NiPdSi2 (Pmc21) was studied in r2SCAN meta-GGA, where its elastic shear modulus equals 77 GPa and its E-modulus equals 202 GPa.

Within r2SCAN meta-GGA, Li2HfTeO6 (R3) is found to have an elastic shear modulus of 104 GPa and an E-modulus of 249 GPa.

Within r2SCAN meta-GGA, PaN (Fm-3m) is found to have an elastic shear modulus of 101 GPa and an E-modulus of 265 GPa.

Li2BaSe2 (I4/mmm) was studied in r2SCAN meta-GGA, where its elastic shear modulus equals 24 GPa and its E-modulus equals 60 GPa.

Hg3BeTe4 (P-43m) was studied in r2SCAN+rVV10, where its elastic shear modulus equals 17 GPa and its E-modulus equals 46 GPa.

Hf2TiN3 (P-3m1) was studied in r2SCAN meta-GGA, where its elastic shear modulus equals 176 GPa and its E-modulus equals 436 GPa.

Rb3(CO3)F (R-3c) was studied in r2SCAN+rVV10, where its elastic shear modulus equals 14 GPa and its E-modulus equals 36 GPa.

FeZn (P4/mmm) was studied in r2SCAN meta-GGA, where its elastic shear modulus equals 55 GPa and its E-modulus equals 147 GPa.

Within r2SCAN+rVV10, Sr5Bi2Se2S6 (P-3m1) is found to have an elastic shear modulus of 27 GPa and an E-modulus of 68 GPa.

Within r2SCAN meta-GGA, Ti2S3 (C2/m) (no spin) is found to have an elastic shear modulus of 60.7 GPa and an E-modulus of 148 GPa.

Within r2SCAN meta-GGA, X2 phase yttrium orthosilicate is found to have an elastic shear modulus of 63 GPa and an E-modulus of 155 GPa. In experiments on Y2SiO5 (C2/c), the shear modulus is 47 GPa (X2, ceramic) and the Young's modulus is 155 GPa (polycrystal, impulse excitation).

ZnCoF6 (R-3) was studied in r2SCAN meta-GGA, where its elastic shear modulus equals 32 GPa and its E-modulus equals 70 GPa.

FeAlSi2 (Cmce) was studied in r2SCAN meta-GGA, where its elastic shear modulus equals 54 GPa and its E-modulus equals 146 GPa.

ordered Mg0.25Zn0.75Se (P-43m) was studied in r2SCAN meta-GGA, where its elastic shear modulus equals 26 GPa and its E-modulus equals 67 GPa.

Co2ZnSi (P4/mmm) was studied in r2SCAN meta-GGA, where its elastic shear modulus equals 99 GPa and its E-modulus equals 255 GPa.

Within r2SCAN+rVV10, GeAs2Te4 (R-3m) (spin polarisation off) is found to have an elastic shear modulus of 28.2 GPa and an E-modulus of 68.5 GPa.

Within r2SCAN meta-GGA, GdNi2 (Fd-3m) is found to have an elastic shear modulus of 49 GPa and an E-modulus of 131 GPa.

NdGa3(BO3)4 (R32) was studied in r2SCAN+rVV10, where its elastic shear modulus equals 65 GPa and its E-modulus equals 175 GPa.

Within DFT (PBEsol), La3Ni2Ge2 (Pbcm) is found to have an elastic shear modulus of 30 GPa and an E-modulus of 81 GPa.

Within r2SCAN meta-GGA, zirconium digermanide (Cmcm) is found to have an elastic shear modulus of 79 GPa and an E-modulus of 193 GPa.

Within r2SCAN meta-GGA, SrPd3Si (P4/nmm) is found to have an elastic shear modulus of 41 GPa and an E-modulus of 110 GPa.

Within r2SCAN meta-GGA, AgAsTeO6 (P-31c) is found to have an elastic shear modulus of 33 GPa and an E-modulus of 88 GPa.

Within r2SCAN+rVV10, anti-K2NiF4-type Ba4As2O is found to have an elastic shear modulus of 25 GPa and an E-modulus of 62 GPa.

PtAgBi2 (P-3m1) was studied in r2SCAN+rVV10, where its elastic shear modulus equals 24 GPa and its E-modulus equals 65 GPa.